crystal & symmetry & functional & bulk modulus [GPa] & lab value \\
\hline
Ta3WC3 & R3m & DFT-r2SCAN & 314 & - \\
Nb2CP & P63/mmc & DFT-r2SCAN & 233 & - \\
ScHTe & P63/mmc & DFT-r2SCAN & 79 & - \\
Ca2SnN & Cmcm & DFT-r2SCAN & 55 & - \\
Al5TiO9 & P-1 & DFT-r2SCAN & 250 & - \\
orthorhombic LaGaO3 & Pnma & DFT-r2SCAN & 180 & bulk modulus 165 GPa (second-order Birch-Murnaghan fit to published V-P data) \\
low cristobalite (silicon(IV) oxide) & - & DFT-r2SCAN & 15 & bulk modulus 11.5 GPa (single crystal, X-ray diffraction under pressure) \\
Cr3N2 & R-3c & r2SCAN+rVV10 & 180 & - \\
Ba2LaN2Br & P-3m1 & r2SCAN+rVV10 & 65 & - \\
NbV2W7 & P2/m & DFT-r2SCAN & 279 & - \\
D023 zirconium trialuminide & - & DFT-r2SCAN & 110 & - \\
HfTi4C5 & I4/mmm & DFT-r2SCAN & 254 & - \\
Y2O2(O2) & P31m & DFT-r2SCAN & 156 & - \\
Sr3Mo4O12 & Im-3m & DFT-r2SCAN & 198 & - \\
Na3CuTa4O12 & P42/nmc & DFT-r2SCAN & 168 & - \\
Mo2Ni3P & P63/mmc & DFT-r2SCAN & 272 & - \\
D022 niobium trialuminide & I4/mmm & DFT-r2SCAN & 136 & - \\
β-MgPd3 & Pm-3m & DFT-r2SCAN & 144 & - \\
pyrite-type zinc disulfide & - & DFT-r2SCAN & 81 & - \\
Cd9O2S7 & P21 & r2SCAN+rVV10 & 71 & - \\
hexagonal yttrium sesquioxide & P-3m1 & DFT-r2SCAN & 151 & Y2O3 (C-type cubic bixbyite, Ia-3): bulk modulus 147 GPa (powder, high-pressure XRD) \\
ZnMnO2 & Pmc21 & DFT-r2SCAN & 131 & - \\
MgV3O4 & I4/mmm & DFT-r2SCAN & 187 & - \\
Zr12O13 & C2 & DFT-r2SCAN & 211 & - \\